## LiV2Bi3O8 [Cm]
r²SCAN results
calculated band gap on the k-point mesh, which may exceed the true gap (0 if below 0.1 eV): 0.32 eV

## Al1 Mn2 V1 [P4_2/mmc, tetragonal]
MACE-MPA-0 (machine-learned potential) results
bulk modulus K: 173 GPa

## Ga1 O3 Sc1 [R32, rhombohedral]
HSEsol results
calculated direct band gap: 5.323 eV

## S3 Se2 Zn5 [R3m, rhombohedral], -2.4% uniaxial deformation along [1-100]
Stillinger-Weber (force field) results
strain energy: 3.198 meV atom⁻¹
uniaxial stress (+ tensile, − compressive): -2.050 GPa

## potassium hexafluoromolybdate(III) [Fm-3m, cubic], 5 GPa
MACE-MPA-0 (machine-learned potential) results
average volume per atom: 17.6 Å³ per atom

## cubic perovskite strontium titanate
GW (G0W0@PBEsol) results
calculated bandgap: 3.26 eV
experimental value: band gap 3.2 eV (298 K)

## epsilon-Ag3Sn [Pmmn, orthorhombic]
PET-OMat-S (machine-learned potential) results
average volume per atom: 19.5 Å³ per atom
experimental value: volume 18.49 Å³/atom (diffraction)

## hafnium silicate [F-43m, cubic]
SevenNet-0+D3(BJ) (machine-learned potential) results
average volume per atom: 23.2 Å³ per atom
experimental value: HfSiO4 (I41/amd): volume 10.73 Å³/atom (diffraction)

## Ge3 Se1 Te2 [C2/m, monoclinic]
TASK results
calculated bandgap: 0.21 eV

## Al2 As1 Ga1 Sb2 [P3m1, trigonal], +2% biaxial strain parallel to (11-20)
PBE results
average volume per atom: 28.7 Å³ per atom

## KLaHfNbO6 [F-43m], at 2.5 GPa
PBEsol results
remark: doubtful
a-axis lattice constant: 8.065 angstrom
average nearest-neighbor distance at the 6-coordinate Hf site: 2.051 angstrom

## GeSn2N4 [Pm]
r²SCAN results
calculated direct band gap: 0.891 eV